Computed values

At the DFT-r2SCAN level, ZrTiCo2Ge2 in Cm shows a density ρ of 7.566 g/cm³, an average nearest-neighbor distance ⟨dNN⟩ of 2.444 Å, a Ti–neighbour distance averaged over the 14 closest atoms of 2.805 Å and a Zr–neighbour distance averaged over the 14 closest atoms of 2.931 Å.

At the OFR2 level, Co7Cu3 in P3m1 (remark: doubtful: it includes the strain energy of another functional's geometry) shows an E_form of 0.05 eV atom⁻¹.

According to PBEsol+U, fergusonite YTaO4 in C2/c has a computed widest DOS gap near the Fermi level EF of 3.974 eV and a computed E_LUMO − E_HOMO of 3.974 eV. Experimentally, it has a band gap of 5.0 eV (transmittance).

At the DFT-HSE06 level, a Ta substitutional on U in USiS in P4/nmm (1 in every 8 substituted) shows a total spin magnetic moment of the cell of 14.97 Bohr magnetons and a maximum local spin moment of 1.914 Bohr magnetons.